DFT results

orthorhombic SnKCl3 (Pnma); r2SCAN+rVV10; calculated band gap 1.84 eV
trigonal Ta2CdO6 (P-31m); HSE06; calculated band gap 5.05 eV
rhombohedral UCaO4; DD-r2SCANH with spin-orbit coupling; calculated band gap 3.91 eV
Sc3Hf7C9 (R-3m); r²SCAN; calculated band gap 0.00 eV
Bi15MoSb16Te48 (Cm); HSE06; calculated band gap 0.61 eV
monoclinic W4Y5LaSb2O24 (P2); DD-r2SCANH with spin-orbit coupling; calculated band gap 3.29 eV
rhombohedral GaYSe2 (R-3m); DD-r2SCANH with spin-orbit coupling; calculated band gap 1.10 eV
monoclinic Ag4Sr15O24 (P2); r²SCAN; calculated band gap 0.56 eV
Cu2O3 (Fdd2); HSE06; calculated band gap 1.54 eV
orthorhombic ZrCrO5 (Pnma); r²SCAN; calculated band gap 1.89 eV
Zn15Ti16RuO48 (R3), start: r²SCAN; GW (G0W0 from r2SCAN); calculated band gap 2.39 eV
KInSe (Cmcm); HSE06; calculated band gap 0.58 eV
La5Nd3O12 (I213); HSE06 (remark: 4f levels left out); calculated band gap 5.12 eV
orthorhombic GaAuZr2 (Amm2); r²SCAN; calculated band gap 0.00 eV
monoclinic Ba2C3 (C2/m); r²SCAN; calculated band gap 0.73 eV
KMgBi (Pnma); HSE06; calculated band gap 0.69 eV [experiment: KMgBi (P4/nmm): band gap 0.02 eV (single crystal, 5.2 K, scanning tunnelling spectroscopy)]
monoclinic SrSi7N10 (Pc); HSE06; calculated band gap 5.33 eV
orthorhombic NbIrTi6Hf16O48 (Cmmm), start: r²SCAN; GW (G0W0 from r2SCAN); calculated band gap 2.76 eV
orthorhombic GaMg2AgSe4 (Pmn21); HSE06; calculated band gap 2.56 eV
Ru2Si3 (Pbcn); r²SCAN; calculated band gap 0.66 eV [experiment: band gap 1.1 eV (300 K)]
monoclinic ZnMgSi2N4 (Pc); HSE06; calculated band gap 5.02 eV
monoclinic AlGaTe3 (Cc); HSE06; calculated band gap 1.42 eV
rhombohedral Pt3Co4Mn (R-3m); r²SCAN; calculated band gap 0.00 eV
corundum-type Ti2O3; HSE06; calculated band gap 1.71 eV [experiment: band gap 0.2 eV (corundum, approximate, semiconducting phase below 390 K)]